First-principles data

HSE run on In2SeBr4 in No. 139 finished: calculated E_g (direct) = 2.272 eV
evGW0@r²SCAN run on chalcopyrite ZnGeP2 finished: calculated E_g (direct) = 2.011 eV; vs lab value: smallest direct gap 2.37 eV (chalcopyrite, 300 K, A transition, pseudodirect material)
Stillinger-Weber (force field) run on CdZn5STe2Se3 in No. 8 finished: shear modulus (VRH average) = 31.65 GPa, isotropic Young's modulus in the Voigt–Reuss–Hill (VRH) scheme = 82.76 GPa, highest zone-center phonon frequency of the computed cell = 415.2 cm^-1, ΔH_mix relative to CdZn5SSe5 (Cm) and CdZn5STe5 (Cm) = 14.43 meV/atom, isotropic Poisson ratio (VRH) = 0.307, longitudinal wave velocity of the polycrystalline aggregate = 4.615 km/s
r²SCAN run on Nb2PdPt5 in No. 21 finished: crystal density = 16.89 g/cm3, mean nearest-neighbor separation = 2.776 Å, unit cell dimension a = 5.564 Å, b-axis lattice constant = 8.056 Å, unit cell dimension c = 5.562 Å, Pd–neighbour distance averaged over the 12 closest atoms = 2.802 Å
r²SCAN run on tetragonal zircon BiVO4 in No. 141 (remark: without LO-TO splitting) finished: highest Γ-point phonon frequency = 876 cm^-1; vs lab value: highest zone-centre phonon 858 cm⁻¹ (Raman)
GGA-PBEsol run on MgFePt2 in No. 123, (001) biaxial strain, ε = +0.5% finished: density of states N(E) averaged over approximately E_F ± 0.2 eV = 0.517 states/eV per atom, Fermi-surface average of v_F = 5.052 10⁵ m/s, spin polarization near the Fermi level = -45.65 %, maximum site-projected spin moment = 2.993 Bohr magnetons, E_strain = 0.521 meV/atom, average in-plane normal stress (+ tensile, − compressive) = 1.240 GPa
HSE12s run on A15 Ta3Au, uniaxial [001] strain of +1% finished: average volume per atom = 18 Å3/atom; vs lab value: unstrained Ta3Au (Pm-3n): volume 17.78 Å³/atom (diffraction)
r²SCAN+D3(BJ) run on ScTiNO2 in I212121 finished: hole effective mass (harmonic mean over directions) = 0.868 m₀
PET-MAD-S 1.6 (machine-learned potential) run on CuSnSbTe in No. 160 finished: shear modulus (VRH average) = 18.20 GPa, isotropic Young's modulus in the Voigt–Reuss–Hill (VRH) scheme = 48.29 GPa, C11 = 76.12 GPa, C12 = 32.24 GPa, C13 = 28.99 GPa, C33 = 86.18 GPa
PBEsol+DMFT run on Y2Ni2Te in No. 187, (0001) biaxial strain, ε = +1% finished: maximum PM-phase persistent d-shell moment = 0.108 Bohr magnetons, largest instantaneous d-electron local moment = 1.009 Bohr magnetons, quasiparticle mass enhancement = 1.230
LDA run on Ba10InGa in No. 139 (remark: doubtful: it includes the strain energy of another functional's geometry) finished: E_form = -0.1 eV/atom
r²SCAN run on LaAgZnSb2 in P3m1 (remark: doubtful: the gap is so narrow that the bands may be inverted) finished: hole effective mass (harmonic mean over directions) = 0.151 m₀
WC run on WFe3Si2 in No. 123, +1.5% [100] uniaxial strain, lateral dimensions fixed finished: density of states N(E) averaged over approximately E_F ± 0.2 eV = 0.541 states/eV per atom
PET-OMat-S (machine-learned potential) run on WRu3Al2 in No. 123, +2% biaxial (100) strain at constant perpendicular cell length (remark: without LO-TO splitting) finished: highest Γ-point phonon frequency = 330 cm^-1
HSE run on YHf2Al6 in No. 191 finished: C33 = 163.2 GPa, C44 = 92.17 GPa, isotropic Poisson ratio (VRH) = 0.206, longitudinal wave velocity of the polycrystalline aggregate = 5.829 km/s, polycrystalline transverse sound velocity = 3.546 km/s, θ_D from the mean sound velocity = 441.2 K
GGA-PBEsol run on Rb2TlCO3F in No. 11 (remark: doubtful) finished: hole effective mass (harmonic mean over directions) = 4.744 m₀